{"formula": "Cu₂PbO₂", "sg": "C2/c", "xc": "SevenNet-0 (machine-learned potential)", "volume [Å³ per atom]": 15, "experimental value": "volume 15.08 Å³/atom (diffraction)"}
{"formula": "ScAlGaN3", "sg": "P3m1", "xc": "PBEsol", "elastic Debye temperature [K]": 807.0}
{"formula": "In₃B₃P₅As", "sg": "P3m1", "case": "uniaxial [0001] strain of -1%", "xc": "PBE", "mean transverse strain [%]": 0.249}
{"formula": "TaWMo2C4", "sg": "P-6m2", "xc": "PBE", "density of states within about 0.2 eV of the Fermi level [states/eV per atom]": 0.316}
{"formula": "WMoS₄", "case": "atomically thin sheet, biaxially strained in plane by +0.75%", "xc": "RPBE", "electron affinity [eV]": 4.0}
{"formula": "TiSe2", "case": "sheet", "xc": "PBEsol", "lattice constant a [Å]": 3.462, "mean distance to the nearest neighbour [Å]": 2.534, "height between the outermost atoms [Å]": 3.117}
{"formula": "Sr₂SnS₄", "sg": "Ama2", "xc": "r2SCAN", "volume [Å³ per atom]": 27, "experimental value": "volume 26.61 Å³/atom (diffraction)"}
{"formula": "Ba₂FeNbO₆", "sg": "P4/mmm", "case": "-1.5% (001) biaxial strain", "xc": "PBEsol", "remark": "not the ground state", "net moment [μB per atom]": 0.4}